Calculated properties

ClLi7N2 in Imm2, orthorhombic was studied in r²SCANh, where its volume equals 10.1 Å3/atom.
Au2Si2Yb in I4/mmm, tetragonal was studied in DFT (r2SCAN), where its volume equals 18.5 Å3/atom.
quicksilver in P63/mmc, hexagonal (spin-unpolarized) was studied in DFT (r2SCAN), where its volume equals 28.1 Å3/atom. Experiment gives Hg (P21/c) a volume of 45.13 Å³/atom (diffraction).
Within DFT (r2SCAN), B2Os2Th in I4/mmm, tetragonal is found to have a volume of 15.4 Å3/atom.
Within r²SCAN+rVV10, BrCsO3Sb2 in R3m, rhombohedral is found to have a volume of 25.9 Å3/atom.
Mg2PtO4 in Imma was studied in r²SCAN+rVV10, where its volume equals 11.0 Å3/atom.
B3Be in P-43m, cubic (spin-unpolarized) was studied in DFT (PBE), where its volume equals 6.7 Å3/atom.
Within DFT (PBE), NiSc2Y in Pnma, orthorhombic is found to have a volume of 22.6 Å3/atom.
Within r²SCAN+rVV10, LiNSi in Cmcm, orthorhombic is found to have a volume of 10.7 Å3/atom.
Within DFT (r2SCAN), Sr3Au8Sn3 in C2/m is found to have a volume of 23.6 Å3/atom. Measurements on Sr3Au8Sn3 (Pnnm) find a volume of 22.72 Å³/atom (273 K, diffraction).
Within DFT (PBE), AgCs3Te in Cmc21, orthorhombic is found to have a volume of 59.1 Å3/atom.
Within HSE06+D3, BeBr4Cs3H in C2/m, monoclinic is found to have a volume of 34.2 Å3/atom.
NiSe5Ta2 in C2/c, monoclinic was studied in r²SCAN+rVV10, where its volume equals 22.2 Å3/atom.
Within DFT (r2SCAN), CsF6Rh in R-3, rhombohedral is found to have a volume of 17.4 Å3/atom.
MnNi in C2/m, monoclinic was studied in r²SCAN+rVV10, where its volume equals 11.9 Å3/atom. Experimentally, MnNi (P4/mmm) has a volume of 11.89 Å³/atom (diffraction).
Within r²SCAN+U, F7LiMgV in C2221, orthorhombic is found to have a volume of 11.0 Å3/atom.